Crystal, Space group, System, observed, Functional, Calculated minimum direct band gap [eV]
MgZnO2 (11-20), P3m1, 8.2 Å slab, "MgZnO2 (alloy, P63mc): band gap 4.5 eV (film)", HSE06@PBE, 3.910
rhombohedral indium monoselenide, -, "2D form, 3-layer-thick film", "bulk InSe (rhombohedral, R3m): smallest direct gap 1.35 eV", DFT-HSE06, 1.532